{"compound": "SnScN", "space_group": "P-6m2, No. 187", "method": "PET-OMat-S (machine-learned potential)", "ΔH_f [eV per atom]": -0.81}
{"compound": "Sc2CS", "space_group": "R3m, No. 160", "method": "r²SCANh", "computed VBM–CBM gap [eV]": 1.03}
{"compound": "monoclinic Y2O3", "method": "r²SCAN", "V/N [A^3/atom]": 13.8, "observed": "Y2O3 (Ia-3): volume = 14.81 Å³/atom (diffraction)"}
{"compound": "Pt2Sc2Mg", "space_group": "Immm, No. 71", "method": "HSE06", "computed VBM–CBM gap [eV]": 0.00}
{"compound": "BaLaSi2", "space_group": "Cmcm", "method": "r²SCAN+D3(BJ)", "ΔH_f [eV per atom]": -0.68}
{"compound": "CoIrV", "space_group": "P6_3/mmc, No. 194", "system": "(0001)-plane biaxial strain: +0.75%", "method": "LDA", "V/N [A^3/atom]": 12.0}
{"compound": "TiSnGe2Te2", "space_group": "P4mm, No. 99", "system": "+2.4% [001] uniaxial strain", "method": "LDA", "remark": "without LO-TO splitting", "maximum zone-center phonon frequency (no LO-TO splitting) [cm^-1]": 211}
{"compound": "Cd4HgSe5", "space_group": "R3m", "system": "at 2 GPa", "method": "Stillinger-Weber (force field)", "remark": "without LO-TO splitting", "maximum zone-center phonon frequency (no LO-TO splitting) [cm^-1]": 266}
{"compound": "Ni2MoSi3", "space_group": "R3m, No. 160", "method": "MS-B86bl", "computed VBM–CBM gap [eV]": 0.00}
{"compound": "Rb2K2Sr3CaBi4", "space_group": "Fmm2", "method": "optB88-vdW", "ΔH_f [eV per atom]": -0.74}
{"compound": "SrO2", "space_group": "Cmcm", "method": "AFQMC", "cohesive energy of the solid [eV per atom]": 4.432}
{"compound": "Rb2SbF5", "space_group": "Cmcm", "method": "LDA", "V/N [A^3/atom]": 17.3}
{"compound": "AlZnLu", "space_group": "Imma, No. 74", "method": "PET-OMAD-S (machine-learned potential)", "lowest Γ-point phonon frequency excluding acoustic modes (imaginary reported as negative) [cm^-1]": 94.65}
{"compound": "ordered Cd0.25Mg0.75Se0.25Te0.75", "space_group": "P3m1, No. 156", "method": "PBEsol", "computed VBM–CBM gap [eV]": 1.32}
{"compound": "Mo2B3", "space_group": "Imm2", "method": "r²SCAN", "bulk resistivity at room temperature [uOhm cm]": 18.2}
{"compound": "Ni5TiSb", "space_group": "P4/mmm, No. 123", "system": "fixed TiPd5Sb cell", "method": "HSE06", "computed VBM–CBM gap [eV]": 0.00}